With PET-OMat-S (machine-learned potential), we obtain for Ti₂GaAl [Cmmm] (biaxial ε∥ = -1.5%, (100) plane) a strain energy Es of 4.477 meV/atom and an average in-plane stress (σxx + σyy)/2 (tensile > 0) of -3.000 GPa.

With rev-vdW-DF2, we obtain for beta-SnS (remark: doubtful) a calculated direct gap Eg,dir of 0.933 eV. As measured, SnS (orthorhombic layered Pmcn, Pnma) has a smallest direct gap of 1.29 eV (300 K, polarised photoluminescence).